First-principles data

| Compound | Symmetry | Method | Mean atomic volume [Å3/atom] | experiment |
|---|---|---|---|---|
| ordered CuIn₀.₅Al₀.₅Te₂ | I4̄ | r2SCAN+rVV10 | 28 | - |
| AlPd₈ | I4/mmm | DFT-r2SCAN | 15 | - |
| SnNb | P6₃/mmc | DFT-r2SCAN | 23 | - |
| AlZrAu₂ | Fm3̄m | DFT-r2SCAN | 18 | - |
| Al₂SeS₂ | Cc | r2SCAN+rVV10 | 22 | - |
| antiperovskite GaCr₃N | - | DFT-PBEsol | 11 | - |
| ordered Ca₄Hg₀.₅Zn₀.₅Fe₃Si₈O₂₄ | C2 | r2SCAN+U | 11 | - |
| ordered Ba₀.₂₅Sr₀.₇₅O | Pm3̄m | DFT-r2SCAN | 18 | - |
| Sc2TlP | R-3m | r2SCAN+rVV10 | 22 | - |
| Pb₃CuZr₅ | P6₃/mcm | r2SCAN+rVV10 | 22 | - |
| C₁₂F₁₂ | P6₃/m | r2SCAN+rVV10 | 12 | C12F12 (I41/a): volume 12.62 Å³/atom (125 K, diffraction) |
| ReBa₃N₃ | P6₃/m | DFT-r2SCAN | 24 | - |
| Ga₅CoZr | P4/mmm | DFT-PBEsol | 16 | - |
| MgCuCsS₂ | Cmme | DFT-HSE06 | 27 | - |
| PtNiMn₂Sb₂ | R3m | DFT-r2SCAN | 19 | - |
| chromium monogermanide | P2₁3 | DFT-r2SCAN | 15 | - |